crystal & space group & case & theory & result & observed \\
\hline
yttrium oxide fluoride & #14 & - & HSE06 & theoretical minimum vertical band gap 6.828 eV & YOF (R-3m): band gap = 7.2 eV (powder) \\
BaMgO2 & #129 & - & PBEsol & theoretical minimum vertical band gap 2.815 eV & - \\
Zn4S2SeTe & #8 & - & HSE06 & theoretical minimum vertical band gap 2.022 eV & - \\
HgMg4S5 & #119 & - & r2SCAN+D4 & theoretical minimum vertical band gap 2.392 eV & - \\
MgCd4O5 & #82 & -1.5% uniaxial deformation along [001] & HSE06 & theoretical minimum vertical band gap 1.640 eV; strain energy per atom 0.363 meV atom⁻¹; applied uniaxial stress (σ > 0 for tension) -0.489 GPa & - \\
Sc2ZnO4 & #160 & - & HSE06 & theoretical minimum vertical band gap 4.724 eV & - \\
YScAl2N4 & C2/m & +4.5% biaxial strain in the (001) plane & HSE06 & theoretical minimum vertical band gap 2.534 eV & - \\
MgLi2SiTe4 & #121 & -2% uniaxial deformation along [100] & HSE06 & theoretical minimum vertical band gap 2.236 eV & - \\
CdMgTe2 & #25 & - & r2SCAN & theoretical minimum vertical band gap 1.950 eV & - \\
LiBaSb & #194 & - & evGW0@r2SCAN & theoretical minimum vertical band gap 1.681 eV & - \\
CsPbCO3F & P-6m2 & +1% biaxial strain in the (0001) plane & HSE06 & theoretical minimum vertical band gap 5.117 eV; strain energy per atom 0.984 meV atom⁻¹; avg. in-plane stress (+ = tension) 0.848 GPa & - \\
Cu2ZnSiSe2Te2 & #42 & -2% uniaxial deformation along [001] & r2SCAN & theoretical minimum vertical band gap 0.470 eV & - \\